| Formula | Space group | System | lab value | Method | Remark | Maximum zone-center phonon frequency (no LO-TO splitting) [cm-1] |
|---|---|---|---|---|---|---|
| ZrGeO4 | I41/amd | -0.5% biaxial strain in the (001) plane | unstrained ZrGeO4 (I41/a): highest zone-centre phonon = 802 cm⁻¹ (powder, Raman spectroscopy) | GGA-PBEsol | without LO-TO splitting | 890 |
| SrBi2O4 | C2/m | +1.5% biaxial strain in the (100) plane | - | rVV10 | without LO-TO splitting | 631 |
| ZrS2 | R-3m, no. 166 | under biaxial strain of -1% in the (0001) plane | unstrained ZrS2 (1T trigonal (phase I), P-3m1): highest zone-centre phonon = 332.7 cm⁻¹ (powder, Raman scattering) | HSE06+D3(BJ) | without LO-TO splitting | 380 |
| CuNi2Fe | P4/mmm, no. 123 | - | - | PET-OMat-S (machine-learned potential) | without LO-TO splitting | 289 |
| RaLi4Sb2 | R-3m, no. 166 | under biaxial strain of +0.5% in the (0001) plane | - | r²SCAN | without LO-TO splitting | 351 |
| RuNb2TiN4 | Pmm2, no. 25 | - | - | GGA-PBEsol | without LO-TO splitting | 726 |
| GaAg3La | Cm, no. 8 | - | - | GGA-PBEsol | without LO-TO splitting | 221 |
| Ni4Ta | I4/m, no. 87 | - | - | EAM (force field) | without LO-TO splitting | 286 |
| InSrN | P4/nmm, no. 129 | - | - | WC | without LO-TO splitting | 603 |
| Sn2Au | Pnnm, no. 58 | under biaxial strain of +1.5% in the (010) plane | - | GGA-PBEsol | without LO-TO splitting | 168 |
| GeC | P42/mnm | on the lattice of SiC | - | HSE | without LO-TO splitting | 998 |
| In2LaCsI6 | R3, no. 146 | under biaxial strain of -0.8% in the (0001) plane | - | r²SCAN | without LO-TO splitting | 128 |
| ZnBa4 | I4/mmm, no. 139 | - | - | HSE | without LO-TO splitting | 92 |
| SnTa5 | Cmmm, no. 65 | - | - | PET-OMAD-S (machine-learned potential) | without LO-TO splitting | 208 |
| GaAl3P3Sb | Cm | -2% uniaxial strain along [010] | - | HSE | without LO-TO splitting | 431 |
| PbCl4 | I-42m, no. 121 | under 3 GPa | - | PBEsol+D3(BJ) | without LO-TO splitting | 337 |
| Pb3O4 | Pbam, no. 55 | under biaxial strain of -1.5% in the (100) plane | unstrained Pb3O4 (minium, P42/mbc): highest zone-centre phonon = 548 cm⁻¹ (powder, 295 K, micro-Raman) | r²SCAN | without LO-TO splitting | 527 |
| AlZnSbTe | R3m, no. 160 | -1% uniaxial deformation along [1-100] | - | GGA-PBEsol | without LO-TO splitting | 321 |
| In2ZnS2Se2 | P1, no. 1 | - | - | r²SCAN | without LO-TO splitting | 315 |
| ZnSn2 | Fm-3m | - | - | GGA-PBEsol | without LO-TO splitting | 121 |
| Sn2TiSe6 | C2/m, no. 12 | using the ZrSn2Se6 cell parameters | - | r²SCAN+rVV10 | without LO-TO splitting | 258 |
| HfZr3Br8 | R3m | on the lattice of HfZr3Cl8 | - | r²SCAN+D3(BJ) | without LO-TO splitting | 293 |
| Tl2SCl6 | Immm, no. 71 | - | - | GGA-PBEsol | without LO-TO splitting | 344 |
| Ti2Ni2BaO7 | I4/mmm, no. 139 | - | - | r²SCAN | not the ground state; without LO-TO splitting | 652 |